ruthenium(VIII) oxide (space group I4̄2m) (at p = 6 GPa) was studied in optB88-vdW, where its cell volume per atom equals 12.3 Å3/atom.
Cu3 Hg1 O2 (space group P2) was studied in DFT (PBEsol), where its frequency of the lowest Γ-point optical mode (negative values denote imaginary frequencies) equals 32.15 1/cm.
zinc(II) selenide (space group I4/m) was studied in RS-DDH+SOC, where its calculated band gap E_g equals 2.61 eV. In experiments on ZnSe (zincblende, F-43m), the band gap is 2.7 eV (298 K).
copper iron sulfide (space group C2) was studied in DFT (PBEsol), where its cell volume per atom equals 15.8 Å3/atom. Measurements on CuFeS2 (I-42d) find a volume of 18.22 Å³/atom (diffraction).
Within WC, Cd1 Li2 Se1 Sn1 Te3 (space group Cm) (remark: doubtful: it includes the strain energy of another functional's geometry) is found to have a formation enthalpy of -0.56 eV per atom.
Within DFT (PBEsol), Au1 In4 Sb5 (space group I4̄) is found to have a calculated band gap E_g of 0.00 eV.
cesium azide (space group R3̄m) was studied in GW (G₀W₀@HSE06), where its calculated smallest valence-to-conduction band gap at the same k-point equals 7.019 eV.
Within MACE-MPA-0 (machine-learned potential), Ga1 Ge2 Mn2 Zn1 (space group Cmcm) is found to have a formation enthalpy of -0.11 eV per atom.